FePtPdCu (I-4m2, #119) by MACE-MPA-0 (machine-learned potential) => volume per atom 13.9 A^3/atom
CdS (P6_3mc, #186), initial symmetry P63mc by PBEsol (remark: doubtful) => calculated band gap Eg 1.05 eV; vs lab value: CdS (zincblende, F-43m): band gap 2.4 eV (300 K, direct)
SrSi6 (P4/mmm, #123) by PBEsol => electronic DOS in a window of about ±0.2 eV centered on the Fermi energy 0.520 states/eV per atom
C20H14N2S6 (P2_1/c, #14), at 1.5 GPa by r2SCAN+D3(BJ)-ATM => volume per atom 10.7 A^3/atom; vs lab value: C20H14N2S6 (P21/c) at ambient pressure: volume 12.11 Å³/atom (271 K, diffraction)
Hg2Zn2S3Te (R3m, #160), biaxially strained by -0.5% in the (11-20) plane by r²SCAN => volume per atom 24.6 A^3/atom
La2CdZnP2O2 (P-4m2, #115), at the lattice parameters of La2CdZnAs2O2 by PBEsol => G_Hill 31.17 GPa, modulus of elasticity (Hill average) 80.15 GPa, c11 148.7 GPa, c12 31.93 GPa, c13 33.55 GPa
SrMnTeO6 (P312, #149) by MS-PBEl => volume per atom 13.9 A^3/atom
Heusler TiRu2Ga by PET-OMat-S (machine-learned potential) => volume per atom 14.2 A^3/atom
CsIF6 (R-3m, #166) by SCAN0 => threshold energy for strong absorption (10 per micrometer) 6.199 eV, reflectance at 589 nm 4.936 %, 589 nm refractive index 1.571, 589 nm extinction coefficient 0.000, 193 nm refractive index 2.560, 193 nm extinction coefficient 0.912
Zr8MnNi (C2/m, #12), ε_[010] = +0.75%, uniaxial by PBEsol => volume per atom 19.6 A^3/atom
Nb7Sn (I4/mmm) by PBEsol => formation enthalpy -0.05 eV per atom
C7H16F3NO3S (P-1) by r2SCAN+D3(BJ) (remark: doubtful: the cell isn't fully relaxed) => average electron effective mass 1.09 m_e
Cd4MgSTe4 (R3m, #160) by HISS => average electron effective mass 0.18 m_e
H6VO3F3 (R3m, #160) by AM05 (remark: doubtful: the gap is so narrow that the bands may be crossed or inverted) => calculated band gap Eg 0.09 eV
La3Co7Pd2 (R-3m, #166), at the lattice parameters of La3Ir7Pd2 by optB88-vdW => electronic DOS in a window of about ±0.4 eV centered on the Fermi energy 1.385 states/eV per atom, spin polarization near EF -64.19 %, largest local spin magnetic moment μ_spin 1.351 μB
AlB2-type HfB2 (P6/mmm, #191), ε_[1-100] = +1%, uniaxial by PBEsol => electronic DOS in a window of about ±0.2 eV centered on the Fermi energy 0.106 states/eV per atom, energy relative to the unstrained structure 1.613 meV atom⁻¹, longitudinal stress in uniaxial tension (+) or compression (−) 5.655 GPa
MoVTe4 (P-3m1) by SCAN+rVV10 => total magnetic moment per atom 0.17 μB/atom
V3PdCu (I4mm, #107), biaxially strained by -3% in the (001) plane by r²SCAN => a-axis lattice constant 2.931 angstrom, lattice parameter c 15.08 angstrom, volumetric mass density 8.272 g/cm3, mean nearest-neighbour distance 2.541 angstrom, minimum first-shell distance around V 2.509 angstrom, longest V–neighbour distance in the first coordination sphere 3.216 angstrom
TiSn2NbSe8 (P3m1, #156), biaxially strained by -3% in the (0001) plane by OFR2 => calculated band gap Eg 0.00 eV
Ti2Si5C7 (R3m, #160), biaxially strained by -1.5% in the (0001) plane by r²SCAN => hole conductivity effective mass (directional harmonic mean) 0.834 m_e, energy relative to the unstrained structure 8.054 meV atom⁻¹, mean in-plane normal stress in the tension-positive convention -7.829 GPa
Mg3P2O8 (Cmce, #64), at the lattice parameters of Mg3V2O8 by PBEsol => average electron effective mass 0.41 m_e
Ti3VC2P2 (P-3m1, #164) by HSEsol => electronic DOS in a window of about ±0.4 eV centered on the Fermi energy 0.323 states/eV per atom
Ni4AuIn (C2/m, #12), at 7.5 GPa by r²SCAN => longest Au–neighbour distance in the first coordination sphere 2.711 angstrom, dilatation ΔV/V -3.757 %
V2SnO6 (P-31m, #162), (11-20)-layered antiferromagnetic order by PBEsol => electronic DOS in a window of about ±0.4 eV centered on the Fermi energy 0.359 states/eV per atom, largest local spin magnetic moment μ_spin 0.000 μB, energy relative to the ferromagnetically initialized configuration -41.99 meV per V atom
Ti5Si (Cmmm, #65) by r²SCAN => K0 128 GPa
NiCu9 (Cm, #8) by GAM => electronic DOS in a window of about ±0.2 eV centered on the Fermi energy 0.365 states/eV per atom
PtNi6Cu (P4/mmm, #123) by PBEsol => formation enthalpy -0.01 eV per atom
FeAg3 (Pm-3m, #221) by r²SCAN (remark: not the ground state; doubtful: the run may have ended in a false, metastable or unconverged electronic or spin state) => formation enthalpy 0.40 eV per atom
CdCo2AsP (I4mm, #107) by PBEsol => electronic DOS in a window of about ±0.2 eV centered on the Fermi energy 0.662 states/eV per atom, spin polarization near EF -8.35 %, largest local spin magnetic moment μ_spin 0.220 μB
SrHgGeSe4 (Ama2, #40), at 1 GPa by HLE16 => average electron effective mass 0.63 m_e
Y2Co8SiGe (Immm, #71) by PET-OMat-S (machine-learned potential) (remark: without LO-TO splitting) => top zone-centre optical mode 362 cm^-1
KLiTeBr4Cl2 (C2, #5) by HSE06 => formation enthalpy -1.11 eV per atom